{"compound": "YBeSiBO6", "space_group": "P-1", "method": "DFT-r2SCAN", "V/N [Å³/atom]": 9.0}
{"compound": "Pt9Si", "space_group": "Pmma", "method": "DFT-r2SCAN", "V/N [Å³/atom]": 15.4}
{"compound": "filled skutterudite KFe4Sb12", "method": "DFT-r2SCAN", "V/N [Å³/atom]": 23.3}
{"compound": "OsO3", "space_group": "P21/c", "method": "r2SCAN+rVV10", "V/N [Å³/atom]": 11.1}
{"compound": "RuIrTeO6", "space_group": "P21/c", "method": "r2SCAN+rVV10", "V/N [Å³/atom]": 11.8}
{"compound": "LaSc2NbS6", "space_group": "P-1", "system": "no spin", "method": "r2SCAN+rVV10", "V/N [Å³/atom]": 20.9}
{"compound": "FeGa", "space_group": "P63/mmc", "method": "DFT-r2SCAN", "V/N [Å³/atom]": 13.2, "experiment": "FeGa (R-3m): volume 13.33 Å³/atom (diffraction)"}
{"compound": "Cu2PSe4F", "space_group": "Fmm2", "method": "r2SCAN+rVV10", "V/N [Å³/atom]": 21.4}